DFT results

1. B2 AuMg (space group Pm3̄m): PBEsol atomic volume 17.3 Å³/atom [experimental value: volume = 17.31 Å³/atom (diffraction)]
2. vanadium dioxide(B): PBE atomic volume 11.5 Å³/atom [experimental value: volume = 11.42 Å³/atom (diffraction)]
3. AgBi₂O₇Sc (space group I4̄m2), 2.5 GPa: r2SCAN+D3(BJ)-ATM atomic volume 14.8 Å³/atom
4. TlScTe2 (space group P4/mmm): PBEsol atomic volume 26.3 Å³/atom
5. AlGa₂InO₆ (space group R3), (0001) in-plane biaxial strain of +1%: PBE atomic volume 10.6 Å³/atom
6. BiCaI (space group Fmmm), 4 GPa: MACE-MPA-0 (machine-learned potential) (remark: doubtful: it relaxed to a cell whose proportions differ from the given one's by over 8%) atomic volume 31.3 Å³/atom
7. open-framework silicon (Si24): PBEsol atomic volume 21.6 Å³/atom [experimental value: Si (Fd-3m): volume = 20.02 Å³/atom (diffraction)]
8. CoNiSi₄ (space group P4/mmm), (001) in-plane biaxial strain of +1%: MACE-MPA-0 (machine-learned potential) atomic volume 13.2 Å³/atom